compound	symmetry	system	method	remark	result	observed
ordered MgI0.75Br1.25	-	nanosheet	TPSS	-	ionization potential 6.58 eV	-
(001)-oriented orthorhombic Nb3CN2 surface	Immm	9.5 Å thick film	DFT-PBE	-	surface energy 1.75 J/m²	-
monoclinic PdTiMoSe6	Cm	nanosheet, 2 ML	r2SCAN+rVV10	-	density of states within about 0.2 eV of the Fermi level 0.213 states/eV per atom	-
(101)-oriented tetragonal TiSb2 surface	I4/mcm	4.3 Å thick film	DFT-PBEsol	-	work function 4.53 eV	-
tetragonal MgCdZn2O4	I4/mmm	-	PBEsol+SOC	-	theoretical band gap 0.00 eV	-
orthorhombic MoReS4	Pmma	nanosheet, number of layers: 1	DFT-PBE	-	work function 4.50 eV	-
(100)-oriented D023 TiAl3 surface	-	3.9 Å thick film	DFT-PBE	-	mean distance to the nearest neighbour 2.694 Å; distance between the film's outermost nuclei 2.659 Å; shortest distance between two atoms 2.650 Å	-
orthorhombic TiCu6Al	Pmm2	-	DFT-PBEsol	-	volume 12.2 Å³ per atom	-
Hf2Zr2S5Se3	-	nanosheet	DFT-PBEsol	-	mean electron mass 0.35 electron masses	-
R8 Ge	-	-	DFT-PBEsol	-	density of states within about 0.2 eV of the Fermi level 0.130 states/eV per atom	-
rhombohedral SnBiInTe4	R3m	nanosheet, 2 ML	optB86b-vdW	doubtful	ionization potential 4.76 eV	-
orthorhombic TaRhTe4	Pmn21	nanosheet, number of layers: 1	PBE+D3(BJ)	-	work function 4.44 eV	-
BaSrGa3Al	P3m1	(11-20) surface, 4.4 Å film	DFT-PBEsol	-	mean distance to the nearest neighbour 2.736 Å; distance between the film's outermost nuclei 2.520 Å; shortest distance between two atoms 2.409 Å	-
hexagonal NbMoN2	P-6m2	point defect W_Nb, substitution level 1/8	DFT-PBEsol	-	density of states within about 0.4 eV of the Fermi level 0.421 states/eV per atom	-
PdNiGaAs	Pmn21	(010) surface, 16.9 Å film	r2SCAN+rVV10	-	density of states within about 0.2 eV of the Fermi level 0.425 states/eV per atom	-
rhombohedral WSTe	R3m	nanosheet, 2 ML	SevenNet-0+D3(BJ) (machine-learned potential)	-	cleavage energy 0.68 J/m²	-
(110)-oriented tetragonal ordered Mg0.75Zn0.25O surface	P4/mmm	8.5 Å thick film	rigid-ion Morse (force field)	-	surface energy 1.08 J/m²	-
Li3Ga2	R-3m	(0001) surface, 9.2 Å film	DFT (LDA)	-	work function 4.24 eV	-
(010)-oriented orthorhombic MoPAs surface	Cmc21	5.8 Å thick film	DFT-PBE	-	surface energy 0.94 J/m²	-
cubic BaPtSi	P213	point defect V_Pt^{×}, 24-atom cell, μ_i = μ_i(pure element)	DFT (LDA)	doubtful: it includes the strain energy of another functional's geometry	defect formation energy 3.11 eV	-
trigonal In2GaAs3	P3m1	point defect V_In^{×} (site 2 of 2), cell size N_atoms = 24	mBJ	-	theoretical widest gap near the Fermi level 0.284 eV; theoretical gap between filled and empty levels 0.000 eV	-
monoclinic In3GaAl2As6	Pm	-	DFT-PBEsol	-	volume 25.4 Å³ per atom	-
tetragonal ordered Zr0.5Ti0.5O2	I41/a	-	DFT-PBE	doubtful: it includes the strain energy of another functional's geometry	energy of mixing from ZrO2 and TiO2 in the P42/nmc structure -62.14 meV/atom	-
orthorhombic SrCaC2O6	Pmc21	-	DFT-PBE	-	lattice constant a 5.313 Å; lattice constant b 6.468 Å; lattice constant c 7.428 Å	a = 5.214, b = 6.43, c = 7.301 Å (diffraction, on the paper's own axes)
cubic PbSiO3	Pm-3m	point defect Si_Pb^{×}, 40-atom cell, μ_i = μ_i(pure element)	DFT-PBEsol	-	defect formation energy 1.46 eV	-
monoclinic HfSiN2O	Cm	-	DFT-PBE	doubtful	hole mass (harmonic mean over directions) 1.458 m_e	-
Na2Te	Fm-3m	-	DFT-PBE	-	lattice constant a 7.321 Å	a = 7.329 Å (antifluorite)
Zr3SiGe2N8	C2	-	PBE0@PBE	-	theoretical band gap 3.51 eV	-
cubic MgZrRuGa	F-43m	-	DFT-PBEsol	without LO-TO splitting	top optical phonon 283 cm⁻¹	-
rhombohedral Li2TaNbO6	R3	point defect W_Nb, substitution level 1/4	DFT-r2SCAN	-	theoretical widest gap near the Fermi level 3.357 eV; theoretical gap between filled and empty levels 0.000 eV	-
orthorhombic ordered WGe0.5Si1.5	Fdd2	point defect Ga_Si (next to 3 Ge, 2 Si and 5 W), substitution level 1/12	PET-OMat-S (machine-learned potential)	-	substitution energy 0.53 eV	-
CoTe2	Pnnm	(010) surface, 9.3 Å film	PET-MAD-S 1.6 (machine-learned potential)	-	surface energy 0.39 J/m²	-